compound, space group, system, experiment, functional, remark, result
ordered BaS₀.₇₅Te₀.₂₅, #47, -, -, DFT (LDA), -, computed band gap 1.5 eV
ordered Mg₀.₂Cd₀.₈S₀.₄Se₀.₆, #44, "biaxial ε∥ = +3%, (001) plane", -, r²SCAN0, "doubtful: the k-mesh, or the interpolation on it, may be too coarse", computed smallest direct gap 2.766 eV
Cu₂HgSnSTe₃, #8, under an applied pressure of 1.5 GPa, -, PET-OMat-S (machine-learned potential), -, lowest optical phonon at the zone centre (negative if imaginary) 29.15 cm⁻¹
Ag₃NbS₂TeSe, #8, "biaxial ε∥ = -2%, (001) plane", -, DFT-PBEsol, -, static dielectric constant 7
GaB₂NAs₂, #156, -, -, PET-OMat-S (machine-learned potential), -, volume 13 Å³/atom
tantalum molybdenum nitride TaMo₂N₃, #155, -, -, DFT-PBEsol, -, volume 10 Å³/atom
Al4NPAs2, P-42m, +2% biaxial strain in the (001) plane, -, hybrid DFT (HSE06), without LO-TO splitting, highest zone-center phonon frequency 492 cm-1
NaLuPo2, R-3m, +0.8% uniaxial strain along [11-20], -, DFT (r2SCAN), -, volume 33 Å³/atom
NbAs2, C2/m, -, "highest zone-centre phonon 300 cm⁻¹ (monoclinic, single crystal, 10 K, polarized Raman scattering)", rev-vdW-DF2, without LO-TO splitting, highest zone-center phonon frequency 281 cm-1
Mg2Si2P3As, C2, -, -, DFT-PBEsol, without LO-TO splitting, highest zone-center phonon frequency 474 cm-1
tin silicide SnSi₅, #119, -, -, GFN1-xTB (tight binding), -, bulk modulus 81 GPa
Li₃AgGe₂O₆, #4, -, -, DFT (r2SCAN), -, lattice constant a 6.405 Å; lattice constant b 4.459 Å; lattice constant c 9.999 Å; density 4.303 g/cm³; mean distance to the nearest neighbour 1.851 Å; β of the conventional cell 90.86 °